First-principles data

With PBEsol, we obtain for a neutral germanium-on-nickel antisite defect (12-fold site) in barium nickel germanide (BaNi3Ge2) [P63/mmc] (36-atom supercell) a density of electronic states g(E) within roughly 0.4 eV on either side of the Fermi level of 0.621 states/eV per atom. Experimentally, YVO4 (zircon, I41/amd) has a band gap of 3.8 eV (single crystal, optical absorption and reflectance). With HSE06, we obtain for scheelite-type yttrium vanadate a theoretical max. energy gap near E_F of 4.396 eV and a theoretical highest occupied to lowest unoccupied eigenvalue gap of 4.396 eV. Calculations on rubidium chromium selenide (RbCrSe2) [R-3m] with mBEEF yield a reciprocal of the direction-averaged inverse hole effective mass of 0.659 m0 and a largest atomic spin magnetic moment of 3.256 Bohr magnetons. Measurements on bulk BaO (phase not stated) find a band gap of 3.98 eV (2 K, direct, at X). Calculations on the (11-20) surface of NiAs-type BaO [P63/mmc] (15.0 Å film) with HSEsol yield a theoretical band gap of 2.18 eV. With PBEsol, we obtain for Ni substituting for As in BaSbAs [P3m1] (1 in 9) a substitution energy of 0.47 eV. Calculations on Al2SiSe [I-42d] with r²SCAN-L yield a volume of 23.2 Å3/atom. With HSE06, we obtain for a (11-20)-oriented MgCd2S2Te surface [P3m1] (8.5 Å thick film) a VBM depth below vacuum of 6.01 eV. With MACE-MPA-0+D3(BJ) (machine-learned potential), we obtain for the (11-20) surface plane of potassium indium oxide (KInO2) [P63/mmc] (8.3 Å thick film) a surface energy γ of 1.06 J m⁻². With PBEsol, we obtain for substitutional potassium on the strontium site in strontium disilicide [R-3m] (1/8 substitution) an a-axis length of 3.921 Å, a lattice parameter c of 32.05 Å, a mean dopant–neighbour distance over the 7 closest atoms of 3.227 Å and a lattice volume change on a per-atom basis of 1.038 %. With HISS, we obtain for the (11-20) surface plane of potassium scandium sulfide (KScS2) [R-3m] (7.6 Å thick film) a VBM depth below vacuum of 5.66 eV. Calculations on substitutional tin on the gallium site (next to 8 Ga and 4 Hf) in ordered Hf0.5Zr0.5Ga3 [P4/mmm] (1/24 substitution) with BLYP (remark: doubtful: it includes the strain energy of another functional's geometry) yield a substitution energy of 1.16 eV. Calculations on Ta2Nb2Ru5Co [Cm] with GAM yield a density of electronic states g(E) within roughly 0.4 eV on either side of the Fermi level of 0.644 states/eV per atom. With HSE06, we obtain for ordered Sn0.25Si1.25Ge0.5C [Pmm2] a density of electronic states g(E) within roughly 0.4 eV on either side of the Fermi level of 0.077 states/eV per atom. Calculations on the (11-20) surface plane of scandium titanium tin nitride (ScTiSnN) [P63mc] (7.9 Å thick film) with r²SCAN+SOC yield a vacuum work function of 3.40 eV. Calculations on a (11-20)-oriented ordered BaPd3Ga0.5Al0.5 surface [R-3] (10.0 Å thick film) with PBEsol yield a vacuum work function of 3.72 eV. With HSE12s, we obtain for substitutional barium on the strontium site in strontium titanium palladium arsenide (Sr2TiPd3As4) [P-4m2] (dopant: Ba, 25%) a density of electronic states g(E) within roughly 0.4 eV on either side of the Fermi level of 0.331 states/eV per atom. Calculations on intermetallic YbCoIn5 [P4/mmm] with r2SCAN (remark: doubtful: the average over energy may be far from the value at the Fermi level itself, and can even change the other way) yield a density of electronic states g(E) within roughly 0.4 eV on either side of the Fermi level of 1.403 states/eV per atom. With r2SCAN, we obtain for substitutional sulfur on the antimony site (site 3 of 3) in InAl5As3Sb3 [P3m1] (1/9 substitution) an a-axis length of 4.215 Å, a lattice parameter c of 20.69 Å, a mean dopant–neighbour distance over the 4 closest atoms of 2.479 Å and a lattice volume change on a per-atom basis of -1.616 %. With optB86b-vdW, we obtain for a neutral Rh interstitial in YRhBC [P4/nmm] (32-atom cell, from the pure elements) (remark: doubtful: it includes the strain energy of another functional's geometry) a formation energy of 2.94 eV. Calculations on the (100) surface of LaInO [P4/nmm] (8.1 Å film) with r²SCAN+D4 yield a vacuum work function of 2.81 eV. Calculations on substitutional phosphorus on the carbon site (next to 3 Hf and 3 Zr) in Hf2Zr3C2N3 [R3m] (1/8 substitution) with r²SCAN+SOC (remark: doubtful: it includes the strain energy of another functional's geometry) yield a substitution energy of 1.31 eV. Calculations on a (11-20)-oriented intermetallic AgAuPdSn surface [P3m1] (6.2 Å thick film) with HSE06 yield a vacuum work function of 4.40 eV. With LDA, we obtain for Cd substituting for Al (next to 8 Al, 2 Sc and 2 Ti) in ScTiAl6 [P4/mmm] (1 in 24) a density of electronic states g(E) within roughly 0.4 eV on either side of the Fermi level of 0.409 states/eV per atom. With PBEsol, we obtain for V10Mo [C2/m] a density of electronic states g(E) within roughly 0.4 eV on either side of the Fermi level of 1.472 states/eV per atom.